Calculated properties

SrPd<sub>2</sub>Zn<sub>2</sub> (I4/mmm) / r²SCAN / theoretical bandgap: 0.00 eV
fcc La (100) (Fm-3m) / r2SCAN+rVV10 / workfunction: 2.84 eV; vs expt.: La (P63/mmc): work function = 3.5 eV (photoelectric measurement)
CaZrV2O8 (I-4m2) / r²SCAN / rigidity modulus: 57 GPa / Young's modulus: 151 GPa
Fe8Zn (I4/mmm) / r²SCAN / rigidity modulus: 55 GPa / Young's modulus: 149 GPa
MgZnSn<sub>2</sub>O<sub>6</sub> (R3) / r²SCAN / mean atomic volume: 11.2 Å³/atom
Pb<sub>3</sub>Nb<sub>4</sub>O<sub>13</sub> (R3m) / HSE / theoretical bandgap: 3.94 eV; vs expt.: Pb3Nb4O13 (phase not stated): band gap = 2.95 eV
Ti<sub>4</sub>N<sub>3</sub> (Pm-3m) / r²SCAN / mean atomic volume: 10.7 Å³/atom
Li<sub>24</sub>RhNb<sub>7</sub>O<sub>32</sub> (Cm) / HSE / theoretical bandgap: 1.80 eV
ZnInGaO4 (C2/m) / HSE / theoretical bandgap: 3.05 eV; vs expt.: ZnInGaO4 (phase not stated): band gap = 3.4 eV
Y<sub>2</sub>FeGe<sub>4</sub> (P2<sub>1</sub>) / r²SCAN / mean atomic volume: 19.4 Å³/atom
Ag<sub>8</sub>Hg<sub>3</sub>RhSn<sub>4</sub>Se<sub>16</sub> (Cm) / r²SCAN / magnetic moment per atom: 0.00 μB/atom
Ni<sub>2</sub>CuIn (I4/mmm) / r²SCAN / rigidity modulus: 59 GPa / Young's modulus: 158 GPa
orthorhombic LaInO<sub>3</sub> / r²SCAN / mean atomic volume: 14.1 Å³/atom; vs expt.: volume = 13.97 Å³/atom (295 K, diffraction)
Sr<sub>9</sub>Ca<sub>17</sub>CdO<sub>27</sub> (11-20) (R3m) / r²SCAN / E<sub>surf</sub>: 1.46 J/m^2
ordered Mg<sub>0.5</sub>Zn<sub>0.5</sub>O (P3m1) / HSE06 with spin-orbit coupling where it matters, over all directions / electron band mass: 0.31 mₑ
Pr<sub>3</sub>TaO<sub>4</sub>I<sub>6</sub> (P6<sub>3</sub>/m) / r2SCAN+rVV10 / mean atomic volume: 27.7 Å³/atom